DFT results

Calculations on Mo2Zr3HfN6 (space group P-3m1) with DFT (PBE) yield a density of states within about 0.4 eV of the Fermi level of 0.436 states/eV per atom.

Calculations on Si5C3 (space group P-43m) with DFT (PBE) yield a volume of 12.8 Å³/atom.

With r2SCAN+D3(BJ), we obtain for selenium (Se) (space group R-3) a volume of 27.3 Å³/atom. As measured, Se (R-3) has a volume of 27.51 Å³/atom (diffraction).

Calculations on zinc germanium nitride (ZnGeN2) (space group R3m) with PBE+D3 (remark: without LO-TO splitting) yield a highest zone-center phonon frequency of 734 cm-1. Measurements on ZnGeN2 (Pna21) find a highest zone-centre phonon of 785.9 cm⁻¹ (single crystal, polarized micro-Raman).

Calculations on vacancy-ordered double perovskite cesium hexachloroplatinate (+0.75% biaxial strain in the (001) plane) with DFT (PBEsol) yield a density of 4.186 g/cm³, a mean distance to the nearest neighbour of 2.610 Å, a shortest distance from Cl to its first shell of neighbours of 2.323 Å, a longest distance from Cl to its first shell of neighbours of 2.323 Å and a strain normal to the (001) plane of -0.645 %. As measured, unstrained Cs2PtCl6 (Fm-3m) has a density of 4.197 g/cm³.

Calculations on calcium titanate (CaTiO3) (space group P4mm) with DFT (PBE) yield a computed band gap of 2.23 eV. Experiment gives CaTiO3 (Pnma) a band gap of 3.49 eV.

With WC, we obtain for Ga2AlN3 (space group P63mc) an energy relative to the P3m1 order with 33% unlike pairs of -0.036 meV/atom.

With LAK, we obtain for VMoS4 (space group P-3m1) (+0.5% uniaxial strain along [1-100]) a density of states within about 0.4 eV of the Fermi level of 0.129 states/eV per atom, a spin polarisation near the Fermi level of -35.85 % and a largest spin moment on one atom of 0.982 μB.